First-principles data

Compound, Symmetry, System, Functional, Remark, Result, observed
FeIr2Ni, "P-6m2, hexagonal", -, PET-OMat-S (machine-learned potential), -, E_f -0.02 eV/atom, -
ordered GeS0.25Se0.5Te0.25, "Pm, monoclinic", -, LDA, -, calculated VBM–CBM gap 0.64 eV, -
ordered Si3.5Ge1.5C2, "Cm, monoclinic", +3% uniaxial strain along [001], PBE, -, cell parameter a 24.99 Å; lattice parameter b 3.325 Å; length of lattice vector c 5.021 Å; mass density 3.756 g/cm3; mean NN distance 2.028 Å; d_min(Si–first shell) 1.906 Å, -
rocksalt TiN, -, +0.75% biaxial strain in the (110) plane, GFN1-xTB (tight binding), -, lowest ω_opt(Γ) (< 0 if imaginary) 263.9 cm^-1, -
BiAlPAs, "P3m1, trigonal", on the lattice of InAlPAs, HSE06, -, calculated VBM–CBM gap 0.00 eV, -
SnSSe, -, "sheet, +2.25% uniaxial strain in its plane, at right angles to a shortest lattice vector, other dimensions held", HSE06@PBE, -, calculated minimum direct band gap 1.636 eV, -
KSrCO3F, "P-6m2, hexagonal", +2% biaxial strain in the (0001) plane, GLLB-SC, -, effective mass of electrons 0.65 m₀, -
HfTiV2N4, P2/m, +1% biaxial strain in the (001) plane, PBEsol, -, longest V–neighbour distance in the first coordination sphere 2.115 Å; lattice strain Δd/d_0 of the (001) planes -0.826 %, -
CaCo4O8, "R-3m, rhombohedral", -1% uniaxial strain along [0001], PBE, "doubtful: the average over energy may be far from the value at the Fermi level itself, and can even change the other way", spin polarization around the Fermi energy -60.45 %, -
CoNi3Ge4, "Pm, monoclinic", -1.2% biaxial strain in the (001) plane, PBEsol, -, calculated VBM–CBM gap 0.00 eV, -
4H-ZnS, P63mc, started as P63mc (form 2), Stillinger-Weber (force field), -, atomic volume 19.7 Å3/atom, "volume = 19.81 Å³/atom (4-layer polytype, diffraction)"
Ta3Ga, "Pm-3n, cubic", -, MS2, -, "near-Fermi-level density of states (DOS, window half-width ≈ 0.2 eV) 1.376 states/eV per atom", -
CuAu-ordered InGaP2, P-4m2, -, PBE0, -, calculated minimum direct band gap 2.149 eV, "Ga0.5In0.5P (alloy, F-43m): band gap = 1.9 eV (298 K, direct, random alloy (disordered Ga/In))"
BaHF, "F-43m, cubic", -, LDA, -, bulk modulus B_0 51 GPa, -
SnSi3, P-3m1, -1.5% biaxial strain in the (10-10) plane, PBE, -, calculated VBM–CBM gap 0.00 eV, -
ordered PbSe0.875Te0.125, "C2/m, monoclinic", -2% biaxial strain in the (100) plane, r2SCAN, -, longest Te–neighbour distance in the first coordination sphere 3.183 Å; lattice strain Δd/d_0 of the (100) planes 2.068 %, -
alpha-MgSO4, -, +5.4% shear strain between [010] and [100], PBE, -, effective mass of electrons 0.50 m₀, -
ordered Sn0.5Ge0.5Sb2Se4, "Cm, monoclinic", +1% uniaxial strain along [100], PET-MAD-S 1.6 (machine-learned potential), -, atomic volume 29.2 Å3/atom, -
ordered Ta0.25Nb0.75Se2, "P2/m, monoclinic", -, SevenNet-0 (machine-learned potential), -, modulus of rigidity (Hill average) 35.50 GPa; Hill-averaged Young's modulus 84.55 GPa; Voigt-Reuss-Hill Poisson ratio ν_VRH 0.191; longitudinal wave velocity of the polycrystalline aggregate 3.803 km/s; transverse sound velocity v_t of the polycrystalline aggregate 2.351 km/s; elastic Debye temperature θ_D 269.5 K, -
Zn4S3O, "Cm, monoclinic", +2.4% biaxial strain in the (010) plane, PBE+D3(BJ), -, atomic volume 17.9 Å3/atom, -
BaSrDyNbO6, "F-43m, cubic", -, PBE, -, cell parameter a 8.476 Å; mass density 6.288 g/cm3; mean NN distance 2.224 Å, -
Sc2ZrHfO7, "Cmc2_1, orthorhombic", -, PBE, -, atomic volume 13.3 Å3/atom, -
HfSiGe2, P-4m2, -, PBEsol, -, atomic volume 24.5 Å3/atom, -
MgSnP2, "R3m, rhombohedral", -, PBE, -, E_f -0.26 eV/atom, -